HSE06+D3 run on dry ice (CO2) (remark: doubtful: two programs disagree under rVV10) finished: atomic volume = 15.3 Å³/atom [lab value: volume = 14.82 Å³/atom (150 K, diffraction)]
r²SCAN run on Ca3SeTe2 (space group P-3m1) finished: atomic volume = 30.3 Å³/atom
OFR2 run on TiSnSe4 (space group P-42c) finished: D(E) averaged from about 0.4 eV below to about 0.4 eV above E_F = 0.216 states/eV per atom
GGA-PBEsol run on TiTe3 (space group P4/mmm), under biaxial strain of +2% in the (110) plane finished: D(E) averaged from about 0.2 eV below to about 0.2 eV above E_F = 1.000 states/eV per atom, mean Fermi speed = 4.200 10⁵ m/s, spin polarization ratio near the Fermi energy = 65.21 %, largest single-site spin moment (m_max) = 1.509 μ_B, energy relative to the unstrained structure = 9.724 meV per atom, average in-plane normal stress (+ tensile, − compressive) = 2.729 GPa
HISS run on Li10SiP2Se12 (space group P4_2mc), uniaxial strain ε = -1% along [100] finished: calculated minimum direct band gap = 2.970 eV
r²SCAN run on Al6MnCa (space group P4/mmm) finished: D(E) averaged from about 0.2 eV below to about 0.2 eV above E_F = 0.368 states/eV per atom, largest single-site spin moment (m_max) = 3.127 μ_B
HSE run on CaSb (space group P63/mmc), +4.5% biaxial strain in the (0001) plane, other dimensions held (remark: doubtful) finished: energy relative to the unstrained structure = 36.51 meV per atom
GGA-PBEsol run on Ru3Ta (space group I4/mmm), in the unit cell of TaAl3 finished: elastic stiffness constant C13 = 127.3 GPa, elastic stiffness constant C33 = 272.0 GPa, elastic stiffness constant C44 = 117.8 GPa, Hill-averaged Poisson ratio = 0.286, polycrystalline longitudinal elastic wave velocity v_l = 5.123 km s⁻¹, polycrystalline shear wave velocity = 2.807 km s⁻¹
GGA-PBEsol run on GaInNSb (space group P3m1) finished: density = 6.237 g/cm^3, avg. NN distance r_NN = 2.183 angstrom, lattice parameter a = 3.868 angstrom, c lattice constant = 6.582 angstrom, average N-site bond length (4 nearest neighbors) = 2.203 angstrom
MS0 run on Ti3Co4Al (space group P4/mmm) finished: magnetization M = 0.37 μB per atom
SCAN+rVV10 run on Pt12Rh3Ir (space group Imm2) finished: D(E) averaged from about 0.4 eV below to about 0.4 eV above E_F = 1.479 states/eV per atom
AM05 run on Au2Ti (space group I4/mmm), under biaxial strain of +0.75% in the (110) plane (remark: doubtful: the smearing may have much effect on the result) finished: magnetization M = 0.08 μB per atom
GGA-PBEsol run on IrNa2F6 (space group P-31m), under biaxial strain of +1% in the (0001) plane finished: magnetization M = 0.11 μB per atom
rVV10 run on CH3GeNO (space group Pnma), at a pressure of 6 GPa finished: atomic volume = 9.8 Å³/atom
GGA-PBEsol run on AlCo3Ag3 (space group R3m), ferromagnetic configuration finished: lattice parameter a = 2.699 angstrom, c lattice constant = 45.18 angstrom, density = 9.220 g/cm^3, avg. NN distance r_NN = 2.591 angstrom
r²SCAN run on AlH3 (space group R-3c), at a pressure of 15 GPa finished: atomic volume = 6.5 Å³/atom [lab value: AlH3 (Pnnm) at ambient pressure: volume = 9.52 Å³/atom (293 K, diffraction)]